formula, symmetry, case, method, remark, result, lab value
UCu₂Si₂, I4/mmm, -, PBEsol+SOC, -, electronic density of states near the Fermi level (within about 0.4 eV) 1.232 states/eV per atom; maximum atom-resolved spin moment 1.726 μ_B; maximum absolute local orbital moment 2.140 μ_B, "ordered moment = 2 μB (for U, neutron powder diffraction)"
RuB2, -, "(100) film, about 10 Å thick, with Co for the outermost Ru", HSE06, -, electronic density of states near the Fermi level (within about 0.2 eV) 0.203 states/eV per atom, -
Pb₅SSe₃Te, Cm, "neutral missing Se atom (v(Se)) (site 1 of 3), pure-element reservoirs, 30-atom supercell", SevenNet-l3i5 (machine-learned potential), -, defect formation enthalpy ΔHf 1.79 eV, -
ordered InAs₀.₅Sb₀.₅, P4/nmm, "As-site S (S(As)), 1 out of 8", rMS-RPBEl, doubtful: it includes the strain energy of another functional's geometry, substitution energy E_sub -0.09 eV, -
MgScMoO₄, Imma, -, mTASK, -, electronic density of states near the Fermi level (within about 0.4 eV) 0.346 states/eV per atom, -
In2AlN3, Cm, "neutral N vacancy (site 6 of 6), 36-atom cell", LDA, doubtful, total magnetic moment per cell 0.000 μ_B; maximum atom-resolved spin moment 0.000 μ_B, -
Mg₅Rh₆Cu, C2/m, "Rh-site Fe (Fe(Rh)) (next to 2 Cu, 6 Mg and 6 Rh), 1 out of 12", HSE06, -, electronic density of states near the Fermi level (within about 0.4 eV) 0.413 states/eV per atom; spin polarization P close to the Fermi level 0.15 %; total magnetic moment per cell 3.39 μ_B; maximum atom-resolved spin moment 3.525 μ_B, -
AuSeO4, I-4, -, r2SCAN, -, volume per atom 14.6 Å^3/atom, -
Ru₅NiAl₆, P4/mmm, "Ru-site Pd (Pd(Ru)) (site 2 of 3), 1 out of 20", r2SCAN, -, a 2.980 Å; c-axis lattice parameter 17.65 Å; average bond length at the dopant site (8 nearest neighbors) 2.630 Å; relative change in volume per atom 0.152 %, -
KNaPH, P3m1, -, BLYP, -, volume per atom 24.8 Å^3/atom, -
LiCa₂NTe, P4/mmm, "neutral missing Li atom (v(Li)), pure-element reservoirs, 30-atom supercell", r2SCAN, -, defect formation enthalpy ΔHf 2.28 eV, -
ThZrTiO6, Cm, "(010) surface, 5.8 Å film", HSE06, -, surface energy 1.03 J/m², -